Simulation summary

According to r²SCAN+rVV10, h-BN (P63/mmc) has a lowest Γ-point phonon frequency excluding acoustic modes (imaginary reported as negative) of 53.65 cm⁻¹ and a κL along the c axis at 300 K of 7.341 W m⁻¹ K⁻¹. In the lab, it shows a thermal conductivity of 3.3 W/(m K) (along c, 295 K, thermoreflectance).
According to r²SCAN, tetragonal Fe2CoPd2Ni (P4mm, tetragonal) has a lowest Γ-point phonon frequency excluding acoustic modes (imaginary reported as negative) of 81.11 cm⁻¹.